Formula, Space group, Case, Method, Remark, Result, lab value
magnesium cadmium telluride MgCd2Te3, "C2, No. 5", -, r²SCAN, -, average electron effective mass 0.11 m0, -
W2HfS5Te, "P3m1, No. 156", -, LDA, doubtful: it includes the strain energy of another functional's geometry, ΔEf -0.95 eV/atom, -
Sc6WO12, R-3, -, evGW0@PBEsol, -, computed energy gap 5.15 eV, -
C6H8N2O3, C2/c, at 6 GPa, HSE06+D3(BJ), -, mean atomic volume 7.2 Å³ per atom, "C6H8N2O3 (C2/c) at ambient pressure: volume 9.15 Å³/atom (120 K, diffraction)"
Sr3Ga3Ge2TaO14, "P321, No. 150", "biaxial ε∥ = +1%, (0001) plane", r²SCAN, -, average electron effective mass 0.44 m0, -
intermetallic SrMn2Al9, "P6/mmm, No. 191", -, PBEsol, -, mean atomic volume 17.8 Å³ per atom, -
Rb2TiBrCl5, "I4mm, No. 107", uniaxial strain ε = +1.5% along [110], r²SCAN, -, computed Eg (direct) 2.117 eV, -
CSe2 (carbon diselenide), "P4_2/mnm, No. 136", P = 3 GPa, LDA, doubtful, mh* (harmonic average over directions) 0.466 m0, -